DFT-PBE predicts that orthorhombic AsGaSc₂Ta₂ in F222, no. 22 ((010) plane strained biaxially by +0.8%) has a volume of 18.5 Å³/atom.
DFT-PBEsol predicts that orthorhombic Mg₅O₆Zn in Cmmm, no. 65 (at 5 GPa) has a volume of 9.1 Å³/atom.
PBE+U predicts that tetragonal Cu₅EuNi₄Sn₄ in I4/mcm, no. 140 has a volume of 16.4 Å³/atom.
SevenNet-0 (machine-learned potential) gives monoclinic AlLaO₈Ta₂ in C2, no. 5 a volume of 13.7 Å³/atom.
MACE-MPA-0 (machine-learned potential) predicts that cubic ordered In₀.₂₅Ga₀.₇₅Sb in P-43m, no. 215 ((111) plane strained biaxially by -2.25%) has a volume of 30.4 Å³/atom.
DFT (r2SCAN) gives AlAs ((001) plane strained biaxially by -4.5%) a volume of 21.8 Å³/atom. When unstrained AlAs (F-43m) is measured, the volume is 22.67 Å³/atom (diffraction).
DFT-PBEsol predicts that Hf4NbN5 in I4/mmm (+1.5% biaxial strain in the (001) plane) has a volume of 11.5 Å³/atom.
rigid-ion Morse (force field) predicts that α-quartz GeO₂ has a volume of 16.6 Å³/atom. Experimentally, it has a volume of 13.54 Å³/atom (298 K, diffraction).
PET-MAD-S 1.6 (machine-learned potential) predicts that monoclinic S₈SnTiZr₂ in C2/m, no. 12 has a volume of 23.0 Å³/atom.
GFN1-xTB (tight binding) predicts that trigonal ordered Sn₀.₂₅Si₀.₂₅Ge₀.₅ in P31m, no. 157 ((0001) plane strained biaxially by -3%) has a volume of 24.7 Å³/atom.
DFT (r2SCAN) predicts that 51R-SiC in R3m (+1% biaxial strain in the (0001) plane) has a volume of 10.5 Å³/atom. As measured, unstrained SiC (51-layer polytype, R3m) has a volume of 10.34 Å³/atom (diffraction).
PBE+D3 gives CuAlTe2 in I-42d a volume of 27.2 Å³/atom.
DFT-PBE gives orthorhombic ordered W₀.₈Mo₀.₂ in Fmmm, no. 69 ((100) plane strained biaxially by -0.5%) a volume of 16.0 Å³/atom.
r2SCAN+D4 gives trigonal In₂SSe₂ in P3m1, no. 156 (at 3 GPa) a volume of 23.3 Å³/atom.
DFT-PBEsol predicts that monoclinic ordered Ga₁.₅Al₀.₅O₃ in Cm, no. 8 ((001) plane strained biaxially by -1%) has a volume of 10.1 Å³/atom.
DFT-PBE gives L10 PtZn in P4/mmm, no. 123 ((001) plane strained biaxially by +2%) a volume of 14.8 Å³/atom. Experimentally, unstrained PtZn (P4/mmm) has a volume of 14.40 Å³/atom (diffraction).